First-principles data

θ-tantalum mononitride by DFT-r2SCAN → formation energy -1.3 eV/atom [measured: TaN (phase not stated): formation enthalpy -252.3 kJ/mol (298 K)]
D019 MoRh3 (P63/mmc) by DFT-PBEsol → N(E) within ~0.2 eV of E_F 0.791 states/eV per atom
Ga2BP3 (P3m1) by DFT-PBEsol → softest optical mode frequency at q = 0 (negative if unstable) 73.22 cm^-1
Mo2AsSb (P-6m2) by DFT-PBEsol (remark: without LO-TO splitting) → highest phonon wavenumber at q = 0 (without LO–TO splitting) 283 cm^-1
wurtzite zinc(II) oxide (P63mc) by HSE06@PBE → calculated smallest direct gap 2.574 eV [measured: band gap 3.4 eV (298 K)]
MgSSe2Zn2 (I-4m2) by DFT-PBEsol → hole effective mass (harmonic mean over directions) 0.348 m₀, polycrystalline shear modulus in the Voigt-Reuss-Hill approximation 23.08 GPa, Young's modulus (Voigt–Reuss–Hill average) 61.66 GPa, C11 103.0 GPa, C12 30.87 GPa
cesium fluorosilicate (Fm-3m) by DFT-PBE → CBM effective mass 0.52 m₀
ordered InP0.75As0.25 (I-42m) by DFT-PBEsol → volume per atom 26 Å³/atom
zinc blende ZnSe (F-43m), P = 2 GPa by DFT-PBEsol → bulk elastic modulus 75 GPa [measured: ZnSe (F-43m) at ambient pressure: bulk modulus 62.4 GPa]
zinc blende cadmium sulphide (F-43m) by PET-OMAD-S (machine-learned potential) → orientation-averaged phonon thermal conductivity at room temperature 16.77 W m⁻¹ K⁻¹, average κ_L at room temperature (isotopically pure) 17.68 W m⁻¹ K⁻¹ [measured: CdS (P63mc): thermal conductivity 20 W/(m K) (300 K, approximate)]
silver chloroplatinate (Fm-3m) by DFT-r2SCAN → formation energy -0.5 eV/atom
C2HfSi (R3m), in the TiSiC2 lattice by DFT-r2SCAN → mean nearest-neighbour distance 1.895 Å, average nearest-neighbor distance at the 4-coordinate Hf site 2.058 Å
ilmenite-type magnesium metasilicate, P = 6 GPa by BLYP (remark: doubtful) → hole effective mass (harmonic mean over directions) 2.463 m₀
D022 Ni3V by DFT-PBEsol → volume per atom 11 Å³/atom [measured: volume 11.14 Å³/atom (diffraction)]
zinc blende boron nitride by DFT-PBEsol → orientation-averaged phonon thermal conductivity at room temperature 883.4 W m⁻¹ K⁻¹, average κ_L at room temperature (isotopically pure) 1851 W m⁻¹ K⁻¹ [measured: thermal conductivity 7.4 W/(cm K) (zinc blende, 300 K, highest experimentally achieved)]
fluorite-type LaH2 (Fm-3m), at 2.5 GPa by DFT-r2SCAN → electron-phonon coupling constant λ 0.250, electronic mean free path at room temperature 8.661 nm
half-Heusler ScNiSb (F-43m) by PET-OMAD-S (machine-learned potential) → polycrystalline shear modulus in the Voigt-Reuss-Hill approximation 62.87 GPa, Young's modulus (Voigt–Reuss–Hill average) 158.0 GPa, C11 197.1 GPa, C12 63.74 GPa, C44 60.45 GPa, ν (Hill average) 0.257
BrKS3 (R3m) by SevenNet-l3i5 (machine-learned potential) → volume per atom 33 Å³/atom
Nowotny–Juza lithium zinc phosphide, -1.5% axial strain in the [001] direction by r2SCAN+D3(BJ) → calculated smallest direct gap 2.337 eV
BaAg2As2 (I4/mmm), on the lattice of BaPd2As2 by PET-OMat-S (machine-learned potential) (remark: without LO-TO splitting) → highest phonon wavenumber at q = 0 (without LO–TO splitting) 245 cm^-1
TiNi2Zr (Fm-3m) by DFT-PBEsol → softest optical mode frequency at q = 0 (negative if unstable) 43.41 cm^-1
MoRuRhAl (P4mm) by PET-OMat-S (machine-learned potential) → formation energy -0.5 eV/atom
wurtzite mercuric selenide by PET-OMAD-S (machine-learned potential) → bulk elastic modulus 49 GPa [measured: HgSe (zinc blende, F-43m): bulk modulus 51.6 GPa (high-pressure elastic constant measurement)]
AsB2N (P-4m2), +3% axial strain in the [110] direction by DFT-HSE06 → calculated smallest direct gap 0.626 eV
B2 RuAl (Pm-3m) by DFT-PBEsol → theoretical density 8.067 g/cm³, mean nearest-neighbour distance 2.577 Å, unit cell dimension a 2.976 Å, average nearest-neighbor distance at the 8-coordinate Al site 2.577 Å [measured: density 7.95 g/cm³ (B2), a = 2.992 Å (diffraction)]
platinum (Fm-3m) by DFT-PBEsol → N(E) within ~0.2 eV of E_F 1.764 states/eV per atom, mean Fermi velocity ⟨v_F⟩ 4.378 10⁵ m/s, polycrystalline shear modulus in the Voigt-Reuss-Hill approximation 64.83 GPa, Young's modulus (Voigt–Reuss–Hill average) 180.9 GPa, C11 358.3 GPa, C12 253.6 GPa [measured: shear modulus 62 GPa, Young's modulus 171 GPa (fcc, 293 K, static), C11 348.7 GPa (single crystal, 300 K, inelastic X-ray scattering), C12 250.7 GPa (cubic, single crystal)]
hcp scandium (P63/mmc) by optB88-vdW → volume per atom 24 Å³/atom [measured: volume 24.81 Å³/atom (diffraction)]
hexagonal lithium antimonide by TASK → CBM effective mass 0.29 m₀
AsBi3Y4 (Pm-3m) by LAK (remark: doubtful: it includes the strain energy of another functional's geometry) → E_mix (ref. YAs and YBi, both Fm-3m) 72.52 meV atom⁻¹
ordered ZnSe0.25Te0.75 (P-4m2) by DFT-PBEsol (remark: without LO-TO splitting) → highest phonon wavenumber at q = 0 (without LO–TO splitting) 209 cm^-1
ordered Mg0.5Zn0.5O (P4/mmm), sheared by +3% between the [001] and [100] axes by AM05+U (remark: doubtful) → hole effective mass (harmonic mean over directions) 0.800 m₀
Al2AsGaP2 (P3m1), +2% (0001) biaxial strain by PET-MAD-S 1.6 (machine-learned potential) → volume per atom 22 Å³/atom